First-principles data

- FeCuPbS3 (space group No. 9): r2SCAN magnetic moment per atom 0.00 Bohr magnetons per atom
- Pt2IrB2 (space group No. 194): r2SCAN formation energy per atom -0.22 eV per atom
- Co2FeTiP2 (space group No. 122): r2SCAN magnetic moment per atom 0.67 Bohr magnetons per atom
- Cs2Se (space group Fm-3m): HSE06 calculated energy gap 2.69 eV
- Al2Ti3Hf (space group No. 187): r2SCAN volume per atom 17.3 A^3/atom
- ZnIn2S4 (space group P21/m): r2SCAN+rVV10 volumetric mass density 4.39 g/cm³, cohesive energy per atom 3.58 eV per atom; vs observed: ZnIn2S4 ((III)a layered polytype, R3m): density 4.42 g/cm³
- GaRuNiSc6 (space group No. 71): r2SCAN magnetic moment per atom 0.00 Bohr magnetons per atom
- Ca3AsBr3 (space group No. 221): r2SCAN formation energy per atom -2.05 eV per atom
- sodium orthophosphate (space group No. 114): r2SCAN volumetric mass density 2.84 g/cm³, ΔE vs. competing phases 36 meV per atom, cohesive energy per atom 4.58 eV per atom
- Sn4Zn2Li3 (space group No. 194): PBE volume per atom 22.3 A^3/atom; vs observed: volume 21.82 Å³/atom (293 K, diffraction)
- GaV (space group No. 123), non-spin-polarized: r2SCAN formation energy per atom -0.26 eV per atom
- Dy4Ir7Sn6 (space group Im-3m): r2SCAN volumetric mass density 13.58 g/cm³, ΔE vs. competing phases -36 meV per atom, N(E_F) 0.32 per eV per atom
- ScHfTi2N5 (space group Cm): r2SCAN magnetic moment per atom 0.00 Bohr magnetons per atom
- zinc platinocyanide (space group No. 129): r2SCAN formation energy per atom 0.11 eV per atom
- SnThPo (space group No. 129): r2SCAN+rVV10 magnetic moment per atom 0.00 Bohr magnetons per atom
- ZrMgN2 (space group No. 122): r2SCAN volumetric mass density 4.17 g/cm³, cohesive energy per atom 5.67 eV per atom